Calculated properties

Experimentally, CuBr (F-43m) has a volume of 23.03 Å³/atom (diffraction). When zinc-blende copper(I) bromide is calculated with GFN1-xTB (tight binding), the V/N is 25 Å³ per atom.
We ran PET-MAD-S 1.6 (machine-learned potential) on PdLi2H2 in I4/mmm and found that its V/N is 10 Å³ per atom.
Experimentally, PtAl2 (Fm-3m) has a volume of 17.20 Å³/atom (diffraction). When fluorite-type platinum dialuminide is calculated with DFT (r2SCAN), the V/N is 17 Å³ per atom.
We ran DFT-PBE on AlRu2Mo in Fm-3m and found that its V/N is 14 Å³ per atom.
When SiO2 (P3221) is measured, the volume is 12.56 Å³/atom (298 K, diffraction). We ran DFT-PBEsol on quartz (silica) in P3_221 and found that its V/N is 13 Å³ per atom.
When Zn2CdS2Te in P3m1 is calculated with DFT-PBE, the V/N is 25 Å³ per atom.
In experiments on Ga3Ti (I4/mmm), the volume is 15.75 Å³/atom (diffraction). We ran DFT (r2SCAN) on D022-Ga3Ti in I4/mmm and found that its V/N is 15 Å³ per atom.
In experiments on LiGaO2 (Pna21), the volume is 10.75 Å³/atom (diffraction). We ran PET-OMat-S (machine-learned potential) on LiGaO2 (lithium gallate) in I4_1/amd and found that its V/N is 9 Å³ per atom.